| Formula | Symmetry | System | Method | Remark | Result | measured |
|---|---|---|---|---|---|---|
| CdGe3S4 | R3m | - | MACE-MPA-0 (machine-learned potential) | - | bulk modulus 20 GPa | - |
| Janus PtSSe | P3m1 | - | PBE+D3(BJ) | - | lattice constant a 3.679 Å; lattice constant c 4.705 Å; density 9.215 g/cm³; mean distance to the nearest neighbour 2.452 Å; mean spacing of the layers 4.705 Å | - |
| Al2NiAg | P2/m | - | PBEsol | doubtful: it includes the strain energy of another functional's geometry | energy of mixing from AlAg and AlNi in the R-3m structure 65.16 meV/atom | - |
| MgC2 | I4/mmm | - | r²SCAN | - | lattice constant a 3.603 Å; lattice constant c 5.626 Å; density 2.197 g/cm³; mean distance to the nearest neighbour 1.564 Å; shortest distance between two atoms 1.252 Å | c = 5.03 Å (CaC2 type); MgC2 (tetragonal, P42/mnm): density = 2.07 g/cm³ |
| Li4AgCuSb2 | R3m | (11-20) slab, film thickness 6.9 Å | PBE | - | surface energy 0.49 J/m² | - |
| YbTe | - | thin (001)-oriented layer, about 12 Å thick, with zinc in place of the outermost ytterbium | PBEsol | - | work function 5.28 eV | - |
| ordered Mg0.75Zn0.25O | P4/mmm | (110) slab, film thickness 8.5 Å | HSE06 | - | electron affinity 2.09 eV | - |
| ordered Sb2S1.5Se1.5 | Pmn21 | 2D sheet, number of layers: 2 | PBE+D3(BJ) | - | ionization energy 5.23 eV | - |
| Sb2SeTe2 | - | point defect P_Se in a sheet, doped with 25% phosphorus | PBEsol | doubtful | net spin moment of the cell 0.000 μB; largest spin moment on one atom 0.000 μB | - |
| CsTiI3 | Pm-3m | - | SevenNet-l3i5 (machine-learned potential) | - | formation energy -1.05 eV per atom | - |
| NbWS2Te2 | P-6m2 | - | r2SCAN+rVV10 | - | formation energy -0.60 eV per atom | - |
| Ca3Ag3As2P | P-62c | - | PET-OMat-S (machine-learned potential) | - | shear modulus (Hill average) 37.27 GPa; Young's modulus (Hill average) 92.92 GPa; highest zone-centre vibration of the computed cell 234.6 cm⁻¹; energy of mixing from CaAgP and CaAgAs in the P-62m structure 0.928 meV/atom | - |
| wurtzite ZnTe | - | (11-20) slab, film thickness 6.4 Å | HSE06@PBE | - | ionization energy 5.92 eV | ZnTe (F-43m): ionisation energy = 5.79 eV |
| ordered Si0.5Ge2.5N4 | R-3m | - | PET-OMAD-S (machine-learned potential) | - | bulk modulus 240 GPa | - |
| TiN | - | - | PBEsol | - | volume 9.3 Å³ per atom | volume = 9.49 Å³/atom (diffraction) |
| GaAl2As3 | P3m1 | (11-20) slab, film thickness 4.0 Å | PBEsol | - | ionization energy 5.51 eV | - |
| In2SbBi | P4mm | - | PBE | - | density of states within about 0.4 eV of the Fermi level 0.319 states/eV per atom | - |
| In2AlAsSb2 | Imm2 | (010) slab, film thickness 6.6 Å | PBEsol | doubtful: it includes the strain energy of another functional's geometry | surface energy 0.51 J/m² | - |
| Cu3BrI2 | Imm2 | (100) slab, film thickness 6.3 Å | PBE | - | surface energy 0.00 J/m² | - |
| half-Heusler TiPtSn | - | point defect Hf_Ti, substituted fraction x = 1/8 | PBEsol0 | - | computed widest gap near the Fermi level 2.037 eV; computed gap between filled and empty levels 2.037 eV | - |
| Ta6NbC7 | R-3m | - | SevenNet-0 (machine-learned potential) | - | elastic constant C44 176.2 GPa; Poisson's ratio (Hill average) 0.319 | - |
| ZrTe2 | P-3m1 | 2D sheet, number of layers: 5 | PBE+D3(BJ) | - | work function 4.86 eV | - |
| In2GeSiO7 | Cm | point defect P_O (site 1 of 5), substituted fraction x = 1/21 | HSE06@PBE | doubtful: differences from other cells or methods may come from unequal k-meshes, smearings or other settings | largest spin moment on one atom 0.277 μB | - |
| ordered InAs0.125P0.375Sb0.5 | P3m1 | - | PBEsol | - | formation energy -0.08 eV per atom | - |
| CoNiSi2As2 | R3m | (11-20) surface, 8.2 Å film | PBE | - | surface energy 0.69 J/m² | - |
| TaSiC2 | R3m | (11-20) slab, film thickness 9.6 Å | r²SCAN | - | density of states within about 0.2 eV of the Fermi level 0.227 states/eV per atom | - |
| In3Al2GaP3As3 | Cm | (010) slab, film thickness 12.3 Å | PET-OMAD-S (machine-learned potential) | - | surface energy 0.73 J/m² | - |
| La2GaAl2As | Imm2 | - | PBEsol | - | density of states within about 0.4 eV of the Fermi level 0.342 states/eV per atom | - |
| InGa2N3 | P3m1 | point defect P_N (site 2 of 6), substituted fraction x = 1/18 | PBE | - | computed widest gap near the Fermi level 0.321 eV; computed gap between filled and empty levels 0.321 eV | - |
| TiVO4 | I-4m2 | - | PBEsol | - | volume 11.0 Å³ per atom | - |
| ordered Ge0.5Sn0.5C | R3m | (11-20) slab, film thickness 6.8 Å | PBEsol | doubtful: it includes the strain energy of another functional's geometry | surface energy 0.96 J/m² | - |
| Li3Al2GaO6 | C2/m | (010) slab, film thickness 4.3 Å | HSE06@PBE | - | computed band gap 4.10 eV | - |